At the r2SCAN+rVV10 level, O12Sc6Ta in R-3 shows a density of states within about 0.4 eV of the Fermi level of 0.578 states/eV per atom.
At the CHGNet 0.3.0 (machine-learned potential) level, the Cu2Ir3(10-11) surface in R-3m (slab thickness = 4.6 Å) (remark: doubtful: the cells may differ in a second way, such as a distortion that only some of them made, so their differences needn't come from the stated change) shows a surface energy of 1.71 J/m².
At the r²SCAN level, the (11-20) surface of BeHfSi in P63/mmc (9.2 Å film) shows a work function of 4.60 eV.
According to SevenNet-0 (machine-learned potential), NbRbS3 in Cmc21 has a volume of 27.5 Å³ per atom.
At the HSE06 level, the AuCsH3(100) surface in I4/mmm (slab thickness = 6.2 Å) shows a distance between the film's outermost nuclei of 5.575 Å and a shortest distance between two atoms of 1.628 Å.
According to HSE06, the CrZn4(110) surface in I4/m (slab thickness = 12.6 Å) (remark: doubtful: it includes the strain energy of another functional's geometry) has a surface energy of 0.94 J/m².
Experimentally, MnPt3 (Pm-3m) has an ordered moment of 3.6 μB (for Mn, 77 K, neutron diffraction with magnetization). At the LDA level, Cu3Au-type MnPt3 shows a density of states within about 0.4 eV of the Fermi level of 0.913 states/eV per atom, a spin polarisation near the Fermi level of 43.62 % and a largest spin moment on one atom of 3.558 μB.
According to LDA, CaCu3GeO12Si3 in R-3 (remark: doubtful: it includes the strain energy of another functional's geometry) has an energy of mixing from CaCu3Ge4O12 and CaCu3Si4O12 in the Im-3 structure of 7.394 meV/atom.
At the r²SCAN level, the BaGa3Ni(100) surface in I4mm (slab thickness = 4.4 Å) shows a work function of 3.01 eV.
According to v2-sregTM, Pd at the Rh position (14-fold site) in Pt3RhSc3 in R-3 (substituted fraction x = 1/4) has a density of states within about 0.4 eV of the Fermi level of 0.497 states/eV per atom.
At the r²SCAN level, Ti at the Nb position in Fe2Nb8PdSb4 in C2 (substituted fraction x = 1/16) shows a lattice constant a of 11.61 Å, a lattice constant b of 10.54 Å, a lattice constant c of 4.922 Å, a mean distance from the doped site to its 2 nearest neighbours of 2.540 Å and a change in volume per atom of -0.173 %.
According to r2SCAN+D3(BJ), Ta substituting for Zr in ZrBr2I2 in P-1 (1 in 6) has a lattice constant a of 7.004 Å, a lattice constant b of 7.674 Å, a lattice constant c of 7.675 Å, a mean distance from the doped site to its 2 nearest neighbours of 2.440 Å and a change in volume per atom of -0.934 %.
At the HSE06 level, HfS8Sn2Zr in C2/m shows a computed widest gap near the Fermi level of 1.185 eV and a computed gap between filled and empty levels of 1.185 eV.
According to r²SCAN, LaNa2S4Y in P2/m has a volume of 24.0 Å³ per atom.
According to SevenNet-l3i5 (machine-learned potential), neutral antisite Pt on the Cu sublattice in AgAl9CuPt in P4mm (48-site supercell, all Δμ = 0 relative to the elemental phases) has a formation energy of -1.81 eV.
According to r2SCAN+D3(BJ)-ATM, a neutral O monovacancy (2-fold site) in AlLiO6Si2 in C222 (40-site supercell, all Δμ = 0 relative to the elemental phases) has a formation energy of 6.15 eV.